Calculated properties

ordered W0.5Mo0.5O3 (Amm2, orthorhombic), free-standing 2D crystal, 1 layer / DFT-HSE06 / calculated minimum direct energy gap 1.836 eV
GaAlW2B2 (C2, monoclinic), Pb dopant on an Al site (Pb(Al)), 1 in 5 / DFT-r2SCAN / lattice parameter a 3.241 Å / length of lattice vector b 13.97 Å / unit-cell edge length c 3.149 Å / avg. dopant–NN distance 2.551 Å / volume change per atom 3.007 %
MoSiC2 (P3m1, trigonal), Sb dopant on a Si site (Sb(Si)) (site 3 of 3), 1 in 12 / DFT-PBEsol / DOS within ~0.4 eV of EF 0.414 states/eV per atom
ordered Ge0.125Si0.875 (R3, rhombohedral) / DFT-PBE / DOS within ~0.4 eV of EF 0.133 states/eV per atom
titanium dioxide(B) (C2/m, monoclinic), (110) surface plane, 3.6 Å film / DFT-PBEsol / mean NN distance 1.812 Å / distance between the top and bottom atomic planes of the slab 2.938 Å / smallest interatomic separation 1.778 Å
(010)-oriented gallium surface (Cmce, orthorhombic), 11.7 Å film / DFT-PBE (remark: doubtful) / DOS within ~0.2 eV of EF 0.566 states/eV per atom
Be3ZnO4, (010) film, about 10 Å thick (on the ordered crystal's own axes) / DFT-PBEsol / work function 4.48 eV
AlGaO3 (R-3) / DFT-PBEsol / calculated band gap Eg 4.03 eV; vs expt.: AlGaO3 (alloy, R-3c): band gap = 6.45 eV (film, XPS energy-loss onset)